compound; space group; case; theory; remark; result; experiment
structural model 2 of SiO2 on (001)-oriented Si; -; "O atom (bonded to 2 Si at 1.59 Å with an angle of 163°; 3.6 Å from the defect's centre; 3.9 Å into the amorphous SiO2 from the interface) at an O vacancy (charge 0; 2.5 Å into the amorphous SiO2 from the interface) in a stack"; HSE06 ΔSCF; "atoms' shifts narrowly missed their lab check; one small model of the interface"; core-level O 1s binding-energy shift (relative to the same atom without the defect) -0.10 eV; -
gas-phase dissociation Mg(NH2)(OtBu)⁺ (rearranged) → Mg(OtBu)⁺ (rearranged) + NH2; -; -; ωB97M-V//ωB97X-D3(BJ); not checked against measurements; dissociation energy at 0 K 2.00 eV; -
bare (110) face of tungsten; -; "reaction [C8H19O3P]* + Mo(CO)6 → [C8H19O3P]Mo(CO)5* + CO at a full inhibitor layer of octylphosphonic acid (bound by OctPO3H2 → PC8H18O3* + ½ H2; 5.4 per nm²), 1.48 nm² periodic slab model"; r2SCAN+rVV10; "not checked against measurements; from a constrained structure, not a true saddle"; "transition-state energy (relative to the separated reactants) 6.53 eV; activation barrier (from the adsorbed state) 7.04 eV"; -
monoclinic HfO2; P21/c; Bi on Hf's site, in its lowest form at each charge; DFT-HSE06; not checked against measurements; "lowest principal value of the elastic dipole (positive if it expands the crystal) (charge +1, Fermi level at the valence band top) 0.4 eV; middle principal value of the elastic dipole (positive if it expands the crystal) (charge +1, Fermi level at the valence band top) 4.9 eV; highest principal value of the elastic dipole (positive if it expands the crystal) (charge +1, Fermi level at the valence band top) 7.1 eV"; -
wurtzite GaN alloyed with Sc at 25% of the cation sites; -; (0001) film under -3% biaxial strain, one quasirandom Ga36Sc12N48 supercell, lowest of the unconstrained polarization-reversal paths found, 48 f.u. reversed; HSE06 on r2SCAN+rVV10 geometries; not checked against measurements; switching barrier 98.8 meV per formula unit; -
bare C54-phase TiSi2(001); -; "surface Ti atom (bonded to H and 8 Si; 0.1 Å below the adsorbate-free surface's top heavy atom) beside intact adsorbed acetone, surface concentration Γ = 0.64 nm⁻²"; r2SCAN+rVV10; "the thin slab distorts; the surface is metastable, as it has a lower form"; "bond length Ti-H 2.15 Å; shortest bond length Ti-Si 2.51 Å; longest bond length Ti-Si 2.98 Å"; -
hydroxylated monoclinic ZrO2(-111), with 4.5 bridging OH per nm²; -; "H2 adsorbed on a full inhibitor layer of (dimethylamino)trimethylsilane (bound by SiMe3(NMe2) + H* → SiC3H9* + C2H7N; 3.0 per nm²), 1.33 nm² cell"; r2SCAN+rVV10; -; "change in the cell's dipole moment on adsorption (positive if its positive end points outward) 0.02 e Å; zero-point correction to the adsorption energy 0.02 eV; harmonic entropy of adsorption (250 °C, 1 bar) -36 J/(mol K)"; -
dissociation of cyclic CH(SiCl2)CHCHCHCH* into (Cp)* + SiCl2* on Si-terminated NbSi2(10-12); -; -; rev-vdW-DF2; not checked against measurements; reaction energy (each species adsorbed separately) 0.29 eV; -
the reaction CH2CH(C)O* + O* → CHCH(C)O* + OH* on Rh(211); -; -; optB88-vdW//rev-vdW-DF2; the same calculation in rev-vdW-DF2 missed its lab check; activation barrier from the separately adsorbed reactants 1.66 eV; -
methylated amorphous SiO2 with 2.8 × 10¹⁴ Si-CH3/cm² and 1.4 × 10¹⁴ OH/cm² (SiOCH model); -; "Si2Cl6 adsorbed on a full inhibitor layer of (dimethylamino)trimethylsilane (bound by SiMe3(NMe2) + H* → SiC3H9* + C2H7N; 0.7 per nm²), 1.45 nm² periodic slab model"; rev-vdW-DF2//r2SCAN+rVV10; "not checked against measurements; one patch of a glass that a learned potential made; the slab may have a lower form"; molecular adsorption energy (negative if bound) -0.46 eV; -
an extra Ru atom in amorphous Zn2SiO4; -; mean over cells' lowest sites; PBEsol on r2SCAN geometries; "not checked against measurements; a learned potential made the glass"; "transition level above valence band (+4/+3) 0.38 eV; transition level above valence band (+3/+2) 1.06 eV; transition level above valence band (+2/+1) 1.13 eV; transition level above valence band (+1/0) 1.87 eV"; -
amorphous phase of In-Ga-Zn-O with 1:1:2 cation stoichiometry; -; "Zn atom (bonded to 4 O; 3.68 Å from the defect) at an O vacancy (charge 0; the missing O was bonded to 2 Ga and 1 Zn; nearest metals Ga at 1.4 Å, Ga at 1.4 Å, Zn at 2.1 Å, In at 3.1 Å and Zn at 3.2 Å)"; LAK on r2SCAN geometries; "such values missed their lab check; a learned potential made the glass"; quadrupole coupling C_Q of ⁶⁷Zn 18.2 MHz; -
gas-phase reaction Ru(C2H5)Cp(CO)2 → RuHCp(CO)2 + C2H4; -; -; r2SCAN+rVV10//PBE0-D3(BJ); not checked against measurements; reaction enthalpy at 298 K 72.4 kJ/mol; -
IrAl; Pm-3m, No. 221; freestanding 0.78 nm thick membrane with (111) surface orientation, made, thickness 9 atomic layers, two Al-terminated surfaces, T = 300 K, I ∥ [1-21]; RPBE on rescaled r2SCAN geometries; not checked against measurements; "ballistic conductance per width (Fermi level shifted by -0.2 eV) 6.66 G₀/nm; ballistic conductance per width (Fermi level shifted by -0.1 eV) 6.32 G₀/nm; ballistic conductance per width (Fermi level shifted by +0.1 eV) 5.72 G₀/nm; ballistic conductance per width (Fermi level shifted by +0.2 eV) 5.86 G₀/nm"; -
OH elimination from gaseous PdO(OH)⁺ yielding PdO⁺; -; -; ωB97M-V//ωB97X-D3(BJ); "not checked against measurements; spin-contaminated"; dissociation energy at 0 K 1.47 eV; -
gas-phase EI fragmentation pathway CBrI3 + e⁻ → CI3 + Br⁺ + 2e⁻; -; -; PBE0-D3(BJ)//ωB97X-D3(BJ); -; thermochemical threshold energy at 0 K 13.84 eV; -
orthorhombic Hf0.5Zr0.5O2(100)/amorphous SiO2 stack; -; "Zr atom (bonded to 6 O at 2.05 to 2.46 Å; 2.1 Å from the defect's centre; 3.6 Å into the orthorhombic Hf0.5Zr0.5O2 from the interface) at an O vacancy (charge -2; 1.8 Å into the orthorhombic Hf0.5Zr0.5O2 from the interface) in a stack"; r2SCAN ΔSCF on HSE06 geometries; "atoms' shifts narrowly missed their lab check; one small model of the interface; the alloy is an ordered stand-in"; core-level Zr 3d binding-energy shift (relative to the same atom without the defect) -2.36 eV; -
gaseous Ru(EtCp)(CO)⁻; -; triplet, anion of: carbonyl(ethylcyclopentadienyl)ruthenium; r2SCAN-D4//ωB97X-D3(BJ); the singlet is spin-contaminated, so the true gap is probably about twice this; electronic energy of the singlet relative to the triplet 0.15 eV; -
amorphous Ga-Zn oxide (Ga:Zn = 1:2); -; "Zn atom (neighbours O at 1.93, 1.97 and 2.03 Å; nearest metal Zn at 2.78 Å; 1.8 Å from the defect) at an O vacancy (charge +1; the missing O was bonded to 4 Zn; nearest metals Zn at 1.8 Å, Zn at 2.2 Å, Zn at 2.2 Å, Zn at 2.5 Å and Zn at 3.3 Å)"; HSE06 on r2SCAN geometries; "not checked against measurements; a learned potential made the glass; it may ionize in a larger cell; the isotropic part lacks core polarization; this form is never the stable one in HSE06"; "isotropic ⁶⁷Zn hyperfine coupling 211 MHz; principal ⁶⁷Zn hyperfine value (smallest in size) 204 MHz; principal ⁶⁷Zn hyperfine value (middle in size) 207 MHz; principal ⁶⁷Zn hyperfine value (largest in size) 222 MHz"; -
vapor-phase conversion of IrF6 and Al(C2H5)3 into Ir(C2H5)F5 and Al(C2H5)2F by exchange of ligands; -; -; r2SCAN-D4//ωB97X-D3(BJ); "not checked against measurements; strong spin-orbit coupling is left out"; reaction enthalpy at 298 K -214.9 kJ/mol; -
amorphous phase of In-Ga-Zn-O with 5:1:3 cation stoichiometry; -; "O atom (neighbours Ga at 1.80 Å (which has 3 O), Zn at 1.91 Å (4 O), Zn at 1.96 Å (4 O); 2.73 Å from the defect) at an O vacancy holding one H (charge -1; as H on metal; the missing O was bonded to 2 In, 1 Ga and 1 Zn; nearest metals Ga at 2.0 Å, In at 2.2 Å, In at 2.2 Å, Zn at 2.3 Å and In at 3.4 Å)"; HSE06 ΔSCF on r2SCAN geometries; "not checked against measurements; a learned potential made the glass; it may ionize in a larger cell; metals trap two of the electrons, and in HSE06 such forms are almost never as stable as charge +1; without the cell's charged background, about 0.2 eV higher per unit of positive charge"; core-level O 1s binding-energy shift (relative to its element's mean in the defect-free film) -0.16 eV; -
gas-phase dissociative ionization e⁻ + ZnF(acac) → ZnF⁺ + acac + 2 e⁻; -; acac: acetylacetonato; ωB97M-V//ωB97X-D3(BJ); not checked against measurements; thermochemical threshold energy at 0 K 13.45 eV; -
AlCl3 on the bare copper (111) surface; -; intact molecule, surface coverage 1.14 nm^-2; vdW-DF2; the same calculation in r2SCAN+rVV10 missed its lab check; adsorption energy (against half a free Al2Cl6 molecule) -0.22 eV; -
beta-Si3N4; P6_3/m, No. 176; interstitial gold atom; DFT-HSE06; "a lower state may be missing; spin-orbit coupling matters here, and is left out; less sure for a partly filled d or f shell; a charge may not be stable; the host's gap may be too narrow; this method missed its lab check"; "transition level above valence band (+1/0) 3.30 eV; transition level below conduction band (+1/0) 2.47 eV; transition level above valence band (0/-1) 3.44 eV; transition level below conduction band (0/-1) 2.32 eV"; -
AlN; P6_3mc, No. 186; Be replacing Al at the I1 fault, (0001) plane,, net charge -1 e; HSE06 on r2SCAN geometries; not checked against measurements; "segregation energy (on the site nearest the fault plane, negative if bound, from the side of the polar fault on which the guest's energy is lower) 0.273 eV; segregation energy (on the lowest site near the fault, negative if bound, from the side of the polar fault on which the guest's energy is lower) 0.004 eV"; -
gaseous Ru(PH3); -; name: (phosphine)ruthenium; B2GP-PLYP-D3(BJ)//ωB97X-D3(BJ); "the singlet is spin-contaminated, so the true gap is probably about twice this; a species has a lower, rearranged form"; electronic energy of the singlet relative to the triplet 0.23 eV; -
amorphous phase of In-Ga-Zn-O with 2:3:1 cation stoichiometry; -; "O atom (bonded to 2 In and 1 Ga; 3.77 Å from the defect) at an O vacancy holding two H (charge 0; as two H on metals; the missing O was bonded to 2 In, 1 Ga and 1 Zn; nearest metals In at 1.8 Å, Ga at 2.1 Å, Zn at 2.4 Å, In at 2.4 Å and In at 3.4 Å)"; DFT-r2SCAN; "not checked against measurements; a learned potential made the glass; with the core hole its sign may differ"; "initial-state O 1s binding-energy shift (relative to its element's mean in the defect-free film) 0.06 eV; initial-state O 1s binding-energy shift (relative to the same atom without the defect) -0.01 eV"; -
low-density non-crystalline InGaZnO4 (mass density 5.24 g/cm³); -; "O atom (bonded to 1 In and 2 Ga; 3.02 Å from the defect) at interstitial H (charge -1; as H on metal; nearest metals In at 1.8 Å, In at 1.9 Å, Zn at 2.6 Å, Ga at 2.8 Å and In at 3.4 Å)"; DFT-r2SCAN; "such values missed their lab check; a learned potential made the glass; usually not the lowest form at this charge; includes a lasting rearrangement of the glass"; "quadrupole coupling C_Q of ¹⁷O 4.64 MHz; field-gradient asymmetry η 0.51"; -
gas-phase dissociative ionization e⁻ + HfCp2(OMe)2 → HfCp2(OMe)⁺ + OCH3 + 2 e⁻; -; -; ωB97M-V//ωB97X-D3(BJ); not checked against measurements; thermochemical threshold energy at 0 K 9.70 eV; -
In_i in a-C:H with 36 at.% H; -; q = +1, mean over supercells; DFT-r2SCAN; the glass is a bond-switching model; "Bader charge of In (at the transition state of migration) 0.74 e; net spin moment (at the transition state of migration) 0 μB; distance from In to its nearest atom (at the transition state of migration) 2.27 Å; strain energy of the glass (at the transition state of migration) 0.88 eV"; -
beta-Ga2O3; C2/m, No. 12; -; HSE06 (as a correction to r2SCAN forces); -; "lattice constant a 12.285 Å; lattice constant b 3.042 Å; lattice constant c 5.807 Å; lattice angle β 103.736 °"; a = 12.219, b = 3.04, c = 5.805 Å (monoclinic beta, ceramic, powder XRD, on the paper's own axes)
SiO2 on biaxially strained Si0.5Ge0.5(001) (in-plane lattice constant of Si); -; Si dangling bond (backed by two Si and one Ge, a model of the Pb1 centre) near the interface, 1.0 Å into the Si0.5Ge0.5 from interface 1, total charge +1, reaction: Si-H + H in a bond of the channel → bare Si + H2; DFT-HSE06; "one path at one site in one model; the reactants have a lower arrangement; this method missed its lab check"; energy of the initial state relative to the neutral dangling bond alone, H2 in the gas and a hole at the valence edge of Si0.5Ge0.5 0.36 eV; -